{"compound": "copper diphosphide", "space_group": "P2_1/c", "method": "r2SCAN+D4", "unit-cell edge length a [Å]": 5.747, "lattice parameter b [Å]": 4.769, "lattice parameter c [Å]": 7.470, "beta [deg]": 112.64, "measured": "a = 5.8, b = 4.806, c = 7.526 Å (X-ray diffraction, on the paper's own axes)"}